ordered Si0.5Ge2.5Sb4 [Pm, No. 6]; PBE; mean density of states in a window of roughly ±0.4 eV centred on E_F 0.364 states/eV per atom
paraelectric LiNbO3 [R-3c]; PBE (remark: doubtful); electron effective mass 0.57 m_0
TiGe [P63/mmc]; PBE; mean density of states in a window of roughly ±0.2 eV centred on E_F 0.307 states/eV per atom; mean Fermi speed 3.103 10⁵ m/s
CdPbS2 [P3m1, No. 156], pressure: 1.5 GPa; PBE; electron effective mass 0.41 m_0
ReW3Se8 [P-6m2, No. 187], pressure: 1.5 GPa; PBE+D3(BJ); a-axis length 3.253 Å; c 25.09 Å; ρ_calc 9.890 g/cm³; mean NN distance 2.526 Å; min. Se–1NN distance 2.522 Å; maximum first-shell Se–neighbour separation r_max 2.528 Å
NiCu [P-6m2, No. 187], pressure: 5 GPa; LDA (VWN); theoretical VBM–CBM gap 0.00 eV
Al4Mg [I4/mmm, No. 139]; MACE-MPA-0 (machine-learned potential); V/N 17.5 A^3/atom
rutile cobalt fluoride; PBEsol; V/N 11.3 A^3/atom; vs expt.: volume = 11.68 Å³/atom (293 K, diffraction)
AlIn3Sb2Bi2 [Fmm2, No. 42], [010] axis strained uniaxially by +2%; MACE-MPA-0 (machine-learned potential); V/N 31.4 A^3/atom
CoPd3Ni2Si3 [I-4m2], at 3 GPa; r2SCAN; a-axis length 3.904 Å; c 16.50 Å; ρ_calc 7.656 g/cm³; mean NN distance 2.381 Å; min. Si–1NN distance 2.376 Å; maximum first-shell Si–neighbour separation r_max 2.394 Å
Pt3TeSe5 [P31m, No. 157]; PBEsol; V/N 20.7 A^3/atom
HgZn5Te6 [Pm]; r2SCAN; hole effective mass m_h* harmonically averaged over directions 0.218 m_0